{"compound": "LiScRhPt", "space_group": "F-43m", "method": "vdW-DF-C09", "formation energy [eV/atom]": -0.81}
{"compound": "Mg2GeO4", "space_group": "Fd-3m", "system": "at 10 GPa", "observed": "Mg2GeO4 (Fd-3m) at ambient pressure: a = 8.246 Å (diffraction); Mg2GeO4 (spinel, Fd-3m) at ambient pressure: density = 4.38 g/cm³", "method": "HSE06", "lattice constant a [Å]": 8.106, "density [g/cm³]": 4.621, "mean distance to the nearest neighbour [Å]": 1.834, "shortest distance from O to its first shell of neighbours [Å]": 1.757, "longest distance from O to its first shell of neighbours [Å]": 1.757, "change in volume [%]": -4.888}